Calculated properties

Crystal & Symmetry & Case & Theory & Remark & Result & experiment \\
\hline
Hf3Sc & P6_3/mmc, No. 194 & uniaxial [0001] strain of +1.6% & DFT-PBE & - & electronic density of states near the Fermi level (within about 0.2 eV) 0.762 states/eV per atom; strain energy Es 2.756 meV atom⁻¹; uniaxial stress σ (positive in tension) 2.315 GPa & - \\
VPbS3 & Pm-3m, No. 221 & - & LDA+U & - & electronic density of states near the Fermi level (within about 0.2 eV) 0.673 states/eV per atom & - \\
L10 NiCu & P4/mmm & -2.4% biaxial strain in the (001) plane & DFT-PBEsol & doubtful & electronic density of states near the Fermi level (within about 0.2 eV) 1.058 states/eV per atom & - \\
CaCu5-type Cu5La & - & - & DFT-PBEsol & - & electronic density of states near the Fermi level (within about 0.2 eV) 0.655 states/eV per atom & - \\
BaSnPb2O6 & P4/mmm & - & revTPSS & doubtful & electronic density of states near the Fermi level (within about 0.2 eV) 0.094 states/eV per atom & - \\
NbTiN2 & P-6m2, No. 187 & - & DFT-PBE & - & electronic density of states near the Fermi level (within about 0.2 eV) 0.475 states/eV per atom; average Fermi velocity 3.559 10⁵ m/s & - \\
ordered Hf0.8Zr0.2N & I4/mmm, No. 139 & (001) biaxial strain, ε∥ = +2%, ε⊥ = 0 & DFT-PBEsol & - & electronic density of states near the Fermi level (within about 0.2 eV) 0.322 states/eV per atom; strain energy Es 18.75 meV atom⁻¹; avg. in-plane stress (+ = tension) 12.85 GPa & - \\
W2NbCN2 & P-6m2, No. 187 & (0001) biaxial strain, ε∥ = -2.4%, ε⊥ = 0 & DFT-PBEsol & - & electronic density of states near the Fermi level (within about 0.2 eV) 0.275 states/eV per atom; strain energy Es 36.26 meV atom⁻¹; avg. in-plane stress (+ = tension) -24.55 GPa & - \\
A7 Sb & - & uniaxial [11-20] strain of +1.5% & DFT-PBE & doubtful & electronic density of states near the Fermi level (within about 0.2 eV) 0.065 states/eV per atom & - \\
Al2CuAg2Ir & P-4m2, No. 115 & at a pressure of 12 GPa & LAK & - & electronic density of states near the Fermi level (within about 0.2 eV) 0.288 states/eV per atom & - \\
TiCuAl2 & Pmn21 & - & DFT-PBEsol & - & electronic density of states near the Fermi level (within about 0.2 eV) 0.538 states/eV per atom & - \\
Mo3W4 & Fmm2, No. 42 & -1.5% equibiaxial strain in (001) & DFT-PBE & - & electronic density of states near the Fermi level (within about 0.2 eV) 0.534 states/eV per atom & - \\
Mo3TiC4 & P3m1, No. 156 & - & WC & - & electronic density of states near the Fermi level (within about 0.2 eV) 0.485 states/eV per atom & - \\
Mo2WHfN4 & P3m1, No. 156 & at a pressure of 7.5 GPa & DFT-PBEsol & - & electronic density of states near the Fermi level (within about 0.2 eV) 0.346 states/eV per atom & - \\
ZrN & P6_3/mmc, No. 194 & - & RPBE & - & electronic density of states near the Fermi level (within about 0.2 eV) 0.371 states/eV per atom & - \\
InCuAg2 & P3m1, No. 156 & +4.5% shear, axes [11-20] and [0001] & DFT-PBE & - & electronic density of states near the Fermi level (within about 0.2 eV) 0.288 states/eV per atom; average Fermi velocity 10.17 10⁵ m/s & - \\
AlCu2Ru & Fm-3m, No. 225 & - & DFT (LDA) & - & electronic density of states near the Fermi level (within about 0.2 eV) 0.575 states/eV per atom; average Fermi velocity 3.904 10⁵ m/s & - \\
In5N2Sb3 & R3m, No. 160 & - & DFT-PBEsol & - & electronic density of states near the Fermi level (within about 0.2 eV) 0.220 states/eV per atom & - \\
ordered In0.25Al0.75 & P6_3/mmc, No. 194 & - & DFT-PBE & doubtful & electronic density of states near the Fermi level (within about 0.2 eV) 0.383 states/eV per atom & - \\
Al2Pt3Ti & P-3m1, No. 164 & - & DFT-r2SCAN & - & electronic density of states near the Fermi level (within about 0.2 eV) 0.493 states/eV per atom & - \\
MoFePtNi & P4mm & - & DFT-PBEsol & - & electronic density of states near the Fermi level (within about 0.2 eV) 0.851 states/eV per atom; average Fermi velocity 3.128 10⁵ m/s; spin polarisation in the vicinity of the Fermi level -31.98 %; maximum local spin moment 2.785 μ_B & - \\
InAg2La & Fm-3m, No. 225 & (110) biaxial strain, ε∥ = +2.25%, ε⊥ = 0 & DFT-PBEsol & - & electronic density of states near the Fermi level (within about 0.2 eV) 0.436 states/eV per atom; average Fermi velocity 5.946 10⁵ m/s; strain energy Es 12.22 meV atom⁻¹; avg. in-plane stress (+ = tension) 3.653 GPa & - \\
PbCu2PAs & P4mm, No. 99 & - & DFT-PBEsol & - & electronic density of states near the Fermi level (within about 0.2 eV) 0.340 states/eV per atom & - \\
CuAl2 & P-3m1, No. 164 & - & WC & - & electronic density of states near the Fermi level (within about 0.2 eV) 0.244 states/eV per atom; average Fermi velocity 10.06 10⁵ m/s & - \\
CaPd2Ge2 & I4/mmm & - & DFT-PBE & - & electronic density of states near the Fermi level (within about 0.2 eV) 0.544 states/eV per atom; intraband plasma frequency ωp (isotropic average) 5.293 eV; unscreened plasma energy in the basal plane 5.103 eV; intraband plasma energy for polarisation parallel to the c axis 5.654 eV; ρ × λ (directional average) 11.24 10⁻¹⁶ Ω m²; product of resistivity and electron mean free path in the ab plane 11.07 10⁻¹⁶ Ω m² & - \\
Ga4P3N & P-43m, No. 215 & - & DFT (LDA) & doubtful & electronic density of states near the Fermi level (within about 0.2 eV) 0.027 states/eV per atom & - \\
W3Ge2Si4 & C2/m, No. 12 & +4.5% shear, axes [001] and [010] & DFT-r2SCAN & - & electronic density of states near the Fermi level (within about 0.2 eV) 0.111 states/eV per atom & - \\
Pd & Fm-3m & at 5 GPa & DFT-PBE & - & electronic density of states near the Fermi level (within about 0.2 eV) 2.176 states/eV per atom; average Fermi velocity 2.848 10⁵ m/s; intraband plasma frequency ωp (isotropic average) 7.242 eV; ρ × λ (directional average) 4.232 10⁻¹⁶ Ω m² & Pd (Fm-3m) at ambient pressure: plasma energy = 5.46 eV (Drude fit by eye to infrared optical constants) \\
Pt3S2Se4 & P3m1, No. 156 & - & DFT-PBEsol & doubtful & electronic density of states near the Fermi level (within about 0.2 eV) 0.209 states/eV per atom & - \\
LiBiSe3 & R-3c & - & DFT-PBEsol & - & electronic density of states near the Fermi level (within about 0.2 eV) 0.521 states/eV per atom & - \\
Nb2CAl & R-3m, No. 166 & - & DFT (LDA) & - & electronic density of states near the Fermi level (within about 0.2 eV) 0.556 states/eV per atom; average Fermi velocity 4.067 10⁵ m/s & - \\
TaTiCN & R3m, No. 160 & - & DFT-PBEsol & - & electronic density of states near the Fermi level (within about 0.2 eV) 0.326 states/eV per atom; average Fermi velocity 6.807 10⁵ m/s & - \\